Crystal  Symmetry  Method  Bulk modulus B0 [GPa]  expt.
Ca4PbTi3O12  P21/c  PBEsol  153  -
TiRu6Si5  Cmmm  r2SCAN  274  -
Zn5Mn4O9  #36  r2SCAN  131  -
KY3ThCoNi2C9  #31  r2SCAN  101  -
Ca2PbHfO6  #14  PBEsol  145  -
alpha-tungsten carbide  -  r2SCAN  404  bulk modulus 384 GPa (multi-anvil XRD equation of state)
niobium phosphide (NbP)  #109  r2SCAN  195  bulk modulus 207 GPa (synchrotron XRD in a diamond anvil cell)
Ta4NiP  #125  r2SCAN  241  -
Hf3Zr3BeGe2  #189  r2SCAN  123  -
YMgIr  #189  r2SCAN  100  -
Sr3Cd2Sb2F4  #139  r2SCAN+rVV10  55  -
Ca4Tl3Sn  P4/mmm  r2SCAN  38  -
V2MnFe  #225  r2SCAN  112  -
K3Mo4O12  #229  r2SCAN  215  -
W2B  I4/mcm  PBEsol  349  -
BeZn2P2  #122  r2SCAN  85  -
Ni3ZnAl6  #164  PBEsol  128  -
HfMoC2  #194  r2SCAN  305  -
Ti2AlSi2  #59  r2SCAN  137  -
MoAl3  #71  r2SCAN  148  -
In3ClF2  #146  r2SCAN+rVV10  18  -
PbGeO4  #60  r2SCAN  179  -
Zr2AlB2  P-6m2  r2SCAN  150  -
Zr3W2GaC4  #194  r2SCAN  234  -
InSeS  P21/c  r2SCAN+rVV10  36  -
Zr9O10  #8  r2SCAN  211  -
Ba7SrPb4Ti4O24  #215  r2SCAN  151  -
W2ReC3  #187  r2SCAN  415  -
Ta3Si  P42/n  r2SCAN  221  -
La3Ti4O12  #204  r2SCAN  197  -
Lu2Zr2Cu2O  #139  r2SCAN  112  -
Ta3Mn3N  #109  r2SCAN  168  -